DFT-r2SCAN run on Na3SbTe4 [Cmmm, no. 65] finished: volume = 30.7 A^3/atom
DFT-HSE06 run on GeO3Zn [R-3c, no. 167] finished: theoretical E_gap = 3.83 eV
SevenNet-0 (machine-learned potential) run on AsGa2In2Sb3 [R-3m, no. 166] finished: formation energy from the elements = -0.02 eV per atom
DFT-r2SCAN run on Al2Mg2Se5 [P-3m1, no. 164], sheared by +1.5% between the [1-100] and [0001] axes finished: theoretical E_gap = 1.90 eV
DFT (LDA) run on Hg4S2SeTe [I-42m, no. 121] finished: volume = 26.9 A^3/atom
WC run on FeAl [Pm-3m] finished: theoretical E_gap = 0.00 eV; vs observed: band gap 0 eV (metallic, no gap)
DFT-r2SCAN run on MoTi2Zn2Zr [Cmmm, no. 65], under uniaxial strain of +1.5% in the [001] direction finished: volume = 16.6 A^3/atom
DFT-r2SCAN run on Zr3Ir2RhAl3 [P-62m] finished: mean density of states in a window of roughly ±0.2 eV centred on E_F = 0.490 states/eV per atom
DFT (LDA) run on Li8O8SnTi [Amm2, no. 38] (remark: doubtful) finished: directional harmonic mean hole mass ⟨1/m_h*⟩⁻¹ = 2.281 m_e
DFT-HSE06 run on ecandrewsite (O3TiZn), R-3 ordering, 25% unlike pairs finished: a-axis length = 5.073 Å, unit-cell edge length c = 13.93 Å, calculated density = 5.173 g cm⁻³, mean NN distance = 1.900 Å; vs observed: O3TiZn (R-3): density 5.16 g/cm³; O3TiZn (ilmenite, R-3): a = 5.079, c = 13.927 Å
DFT-r2SCAN run on SnZn7 [Fm-3m, no. 225] finished: mean density of states in a window of roughly ±0.2 eV centred on E_F = 0.288 states/eV per atom
PET-OMat-S (machine-learned potential) run on BBiCu2Se4 [Ama2, no. 40] finished: formation energy from the elements = -0.07 eV per atom